First-principles data

Crystal & Symmetry & Case & Theory & Remark & Result & experiment \\
\hline
MnFePtCo & P4mm, #99 & - & PBEsol & - & density of states within about 0.2 eV of the Fermi energy 0.725 states/eV per atom; mean Fermi speed 3.028 10⁵ m/s; spin polarization around the Fermi energy -53.73 %; largest atomic spin magnetic moment 3.449 Bohr magnetons & - \\
fluorite-type Al2Cu & Fm-3m & -3% biaxial strain in the (001) plane & SCAN & - & density of states within about 0.2 eV of the Fermi energy 0.265 states/eV per atom; mean Fermi speed 11.55 10⁵ m/s & - \\
Mo3Ag & P2/m & - & WC & - & density of states within about 0.2 eV of the Fermi energy 0.811 states/eV per atom; mean Fermi speed 3.790 10⁵ m/s & - \\
YGaN2 & P4/mmm, #123 & under an applied pressure of 3 GPa & rSCAN & doubtful & density of states within about 0.2 eV of the Fermi energy 0.095 states/eV per atom & - \\
Mn2CoNi5 & Pmmm & - & PBEsol & - & density of states within about 0.2 eV of the Fermi energy 1.202 states/eV per atom; spin polarization around the Fermi energy 21.83 %; largest atomic spin magnetic moment 2.858 Bohr magnetons & - \\
MnCo3 & P4/mmm, #123 & biaxial ε_∥ = +1%, (001) plane & PBE & - & density of states within about 0.2 eV of the Fermi energy 1.048 states/eV per atom; mean Fermi speed 2.103 10⁵ m/s; spin polarization around the Fermi energy -58.37 %; largest atomic spin magnetic moment 3.154 Bohr magnetons; strain-induced change in total energy 1.292 meV/atom; average in-plane normal stress (+ tensile, − compressive) 1.786 GPa & unstrained Co0.75Mn0.25 (alloy, Fm-3m): ordered moment = 0.6 μB (for Co, average moment) \\
CrNiAs & P-62m, #189 & sheared by +6.75% between the [11-20] and [1-100] axes & PBE & - & density of states within about 0.2 eV of the Fermi energy 0.511 states/eV per atom; spin polarization around the Fermi energy 42.42 %; largest atomic spin magnetic moment 2.643 Bohr magnetons & unstrained CrNiAs (P-62m): ordered moment = 1.25 μB (powder, for Cr, neutron diffraction) \\
MnFeSe2 & P-4m2, #115 & - & PBE & - & density of states within about 0.2 eV of the Fermi energy 0.751 states/eV per atom; mean Fermi speed 2.731 10⁵ m/s; spin polarization around the Fermi energy 11.84 %; largest atomic spin magnetic moment 1.881 Bohr magnetons & - \\
Hf4Si3Ge & P2/m, #10 & - & rev-vdW-DF2 & doubtful & density of states within about 0.2 eV of the Fermi energy 0.451 states/eV per atom & - \\
NbSbBr & P3m1, #156 & - & PBEsol & - & density of states within about 0.2 eV of the Fermi energy 0.653 states/eV per atom; mean Fermi speed 3.701 10⁵ m/s & - \\
CrMnTe2 & P-3m1 & - & PBEsol & - & density of states within about 0.2 eV of the Fermi energy 0.627 states/eV per atom; mean Fermi speed 3.180 10⁵ m/s; spin polarization around the Fermi energy -3.43 %; largest atomic spin magnetic moment 3.462 Bohr magnetons & - \\
RbCu4Te3 & P4/mmm, #123 & biaxial ε_∥ = +4.5%, (001) plane & r²SCAN & - & density of states within about 0.2 eV of the Fermi energy 0.366 states/eV per atom; strain-induced change in total energy 7.833 meV/atom; average in-plane normal stress (+ tensile, − compressive) 0.807 GPa & - \\
NiFe & R-3m & - & PBE & - & density of states within about 0.2 eV of the Fermi energy 0.909 states/eV per atom; mean Fermi speed 3.448 10⁵ m/s; spin polarization around the Fermi energy -61.66 %; largest atomic spin magnetic moment 2.550 Bohr magnetons & Fe0.5Ni0.5 (alloy, Fm-3m): ordered moment = 2.6 μB (for Fe, neutron diffraction and magnetometry) \\
ZnMnSeTe & R-3m, #166 & - & PBE & - & density of states within about 0.2 eV of the Fermi energy 0.446 states/eV per atom; spin polarization around the Fermi energy 5.06 %; largest atomic spin magnetic moment 4.758 Bohr magnetons & - \\
In3AlN2Sb2 & Cmm2 & at 1 GPa & revTPSS & - & density of states within about 0.2 eV of the Fermi energy 0.263 states/eV per atom & - \\
Sn2Al & I4/mmm, #139 & - & PBE & - & density of states within about 0.2 eV of the Fermi energy 0.568 states/eV per atom & - \\
BaCdAlSi2 & P3m1, #156 & - & PW91 & - & density of states within about 0.2 eV of the Fermi energy 0.462 states/eV per atom & - \\
La2RuFeSi2 & P-4m2 & - & TPSS & - & density of states within about 0.2 eV of the Fermi energy 0.803 states/eV per atom & - \\
TaNb2N3 & Cm, #8 & - & PBE & - & density of states within about 0.2 eV of the Fermi energy 0.082 states/eV per atom & - \\
PtGe & F-43m, #216 & under an applied pressure of 4 GPa & revPBE+SOC & - & density of states within about 0.2 eV of the Fermi energy 0.418 states/eV per atom; mean Fermi speed 9.196 10⁵ m/s & - \\
Y2AlP3 & P-6m2, #187 & - & PBEsol & - & density of states within about 0.2 eV of the Fermi energy 0.204 states/eV per atom & - \\
TiPtSiGe & Pmc2_1, #26 & (001)-plane biaxial strain: +4.5%, cell clamped out of plane & LAK & - & density of states within about 0.2 eV of the Fermi energy 0.504 states/eV per atom; strain-induced change in total energy 52.68 meV/atom; average in-plane normal stress (+ tensile, − compressive) 10.29 GPa & - \\
L10 NiCu & P4/mmm, #123 & - & LDA & doubtful & density of states within about 0.2 eV of the Fermi energy 1.066 states/eV per atom & - \\
Sr2TiNbO6 & P4/mmm & - & PBE & - & density of states within about 0.2 eV of the Fermi energy 0.212 states/eV per atom & - \\
Ti3Hf2C2N3 & Imm2 & -1% biaxial strain in the (001) plane & LAK & - & density of states within about 0.2 eV of the Fermi energy 0.327 states/eV per atom & - \\
Sr2RuSnO6 & I4/m & +1.6% uniaxial strain along [001], other dimensions held & PBE & - & density of states within about 0.2 eV of the Fermi energy 0.455 states/eV per atom; spin polarization around the Fermi energy -99.26 %; largest atomic spin magnetic moment 1.416 Bohr magnetons; strain-induced change in total energy 2.697 meV/atom; longitudinal stress in uniaxial tension (+) or compression (−) 4.051 GPa & - \\
CoNiAl2 & Cmcm, #63 & biaxial ε_∥ = +2%, (001) plane & PBE & - & density of states within about 0.2 eV of the Fermi energy 0.668 states/eV per atom; spin polarization around the Fermi energy -15.24 %; largest atomic spin magnetic moment 0.400 Bohr magnetons; strain-induced change in total energy 9.119 meV/atom; average in-plane normal stress (+ tensile, − compressive) 6.029 GPa & - \\
H2TaSbS6 & R3 & - & PBE+D3(BJ) & - & density of states within about 0.2 eV of the Fermi energy 0.245 states/eV per atom & - \\
Ir2Ag2AlAs & P4mm & - & PBE & - & density of states within about 0.2 eV of the Fermi energy 0.192 states/eV per atom & - \\
Cd2Si2As3I3 & Cm, #8 & - & r²SCAN & doubtful & density of states within about 0.2 eV of the Fermi energy 0.160 states/eV per atom & - \\
InGaAsSb & R3m, #160 & +2% strain along [0001], no Poisson relaxation & PBE+D3(BJ) & - & density of states within about 0.2 eV of the Fermi energy 0.120 states/eV per atom & - \\
ErSb & Fm-3m, #225 & using the ErAs cell parameters & WC & doubtful: the run may have ended in a false, metastable or unconverged electronic or spin state & density of states within about 0.2 eV of the Fermi energy 8.370 states/eV per atom; mean Fermi speed 0.393 10⁵ m/s; spin polarization around the Fermi energy -95.23 % & - \\